First-principles data

## tetragonal Ag1 Al4 Cu4 Rh1 [P4/m, #83]
DFT-HSE06 results
mean density of states in a window of roughly ±0.4 eV centred on E_F: 0.200 states/eV per atom

## tetragonal Li1 Rb1 Se2 Zn1 [I-4m2, #119], substitutional antimony impurity at the selenium site, on 1 of 18 sublattice sites
TASK results
total magnetization of the cell: 1 μB
maximum local spin moment: 0.329 μB

## (010)-oriented orthorhombic Cu1 La1 Ni1 Y1 surface [Amm2, #38], 3.8 Å thick film
DFT-HSE06 results
remark: doubtful: it includes the strain energy of another functional's geometry
surface energy per unit area: 1.01 J/m^2

## (100)-oriented tetragonal As1 F2 O1 Sb1 Sr2 Ti2 surface [I4mm, #107], 8.1 Å thick film
DFT-PBEsol results
work function Φ: 2.63 eV

## (010)-oriented monoclinic Co4 Ga1 Y4 surface [C2/m, #12], 4.0 Å thick film
DFT-HSE06 results
remark: doubtful
mean density of states in a window of roughly ±0.2 eV centred on E_F: 0.656 states/eV per atom

## monoclinic Co1 Cu5 Pt1 [Cm, #8]
DFT-HSE06 results
net magnetic moment μ: 0.30 μB/atom

## triclinic Al3 In3 P4 Sb2 [P1, #1]
DFT (LDA) results
calculated occupied-unoccupied gap: 0.062 eV

## monoclinic Cl2 P1 Sb1 Sr4 [P2/m, #10]
PET-MAD-S 1.6 (machine-learned potential) results
compression modulus: 29 GPa

## orthorhombic ordered Mg0.2Zn0.8O [Immm, #71], substitutional gallium impurity at the zinc site (site 1 of 2), on 1 of 20 sublattice sites
DFT-r2SCAN results
calculated largest spacing between adjacent energy levels near the Fermi level: 1.892 eV
calculated occupied-unoccupied gap: 0.000 eV
experiment: Mg0.2Zn0.8O (wurtzite, P63mc): band gap = 3.58 eV (film, 300 K, UV-Vis transmittance and reflectance)

## trigonal C4 Hf1 Si2 W1 [P3m1, #156], substitutional indium impurity at the silicon site (site 1 of 2), on 1 of 8 sublattice sites
MS0 results
remark: doubtful: it includes the strain energy of another functional's geometry
ΔE_sub: 2.83 eV

## triclinic As4 In7 P1 Sb2 [P1, #1]
DFT-HSE06 results
calculated occupied-unoccupied gap: 0.100 eV

## V6WGe [Amm2], neutral V vacancy (site 1 of 4), 32-atom cell, from the pure elements
DFT-r2SCAN results
energy of formation: 2.75 eV

## (11-20)-oriented rhombohedral As2 B4 P1 Sb1 surface [R3m, #160], 3.4 Å thick film
DFT-HSE06 results
electron affinity (EA): 3.89 eV

## cubic Be3 Te4 Zn1 [P-43m, #215]
optPBE-vdW results
modulus of rigidity (Hill average): 32.62 GPa
Young's modulus (Voigt–Reuss–Hill average): 80.92 GPa
second-order elastic constant C11: 83.36 GPa
second-order elastic constant C12: 36.25 GPa
second-order elastic constant C44: 40.57 GPa
Voigt-Reuss-Hill Poisson ratio ν_VRH: 0.240

## (001)-oriented orthorhombic Au3 Cu1 In1 surface [Pmmn, #59], 15.6 Å thick film
HISS results
mean density of states in a window of roughly ±0.2 eV centred on E_F: 0.334 states/eV per atom

## trigonal C4 Si1 Ta2 Ti1 [P3m1, #156], substitutional bismuth impurity at the tantalum site (site 1 of 2), on 1 of 8 sublattice sites
r2SCAN+SOC results
mean density of states in a window of roughly ±0.4 eV centred on E_F: 0.328 states/eV per atom